According to DFT (r2SCAN), ordered SrHf₀.₅Zr₀.₅O₃ (P2₁/c, #14) has an average volume per atom of 13.8 Å3/atom. At the r2SCAN+rVV10 level, Cs₂TiO₂F₂ (Cm, #8) shows an average volume per atom of 18.0 Å3/atom. At the DFT (r2SCAN) level, ordered Mg₀.₈Zn₀.₂PtGe (Pnma, #62) shows an average volume per atom of 16.8 Å3/atom. At the DFT (r2SCAN) level, Na₂FeAgAs₂ (P4̄m2, #115) shows an average volume per atom of 20.4 Å3/atom. According to DFT (PBEsol), NaCaP (Pmc21) has an average volume per atom of 23.1 Å3/atom. At the DFT (r2SCAN) level, Nb₆InTe (Pm3̄, #200) shows an average volume per atom of 18.5 Å3/atom. At the r2SCAN+rVV10 level, LiCaLaN₂ (P3m1, #156) shows an average volume per atom of 15.8 Å3/atom. At the DFT (r2SCAN) level, KAcO₂ (I4₁/amd, #141) shows an average volume per atom of 19.7 Å3/atom. At the r2SCAN+rVV10 level, LiSc(SO₄)₂ (R3, #146) shows an average volume per atom of 13.8 Å3/atom. According to r2SCAN+rVV10, Mg₂Ga₂Se₂S₃ (P3̄m1, #164) has an average volume per atom of 21.3 Å3/atom. According to DFT (r2SCAN), Li₅(O₂)F₃ (P6̄m2, #187) has an average volume per atom of 8.2 Å3/atom. According to r2SCAN+rVV10, Tl₂Hg₃Se₄ (C2/c, #15) has an average volume per atom of 27.7 Å3/atom. Experimentally, it has a volume of 27.26 Å³/atom (293 K, diffraction). According to r2SCAN+rVV10, Ba₂GeP (Pnma, #62) has an average volume per atom of 34.7 Å3/atom. At the r2SCAN+rVV10 level, ReTc5Sn2As12 (P-42m) shows an average volume per atom of 17.2 Å3/atom. According to DFT (r2SCAN), KHgBi (F-43m) has an average volume per atom of 33.8 Å3/atom. At the DFT (r2SCAN) level, Y₂PdH₂ (I4/mmm, #139) shows an average volume per atom of 15.6 Å3/atom.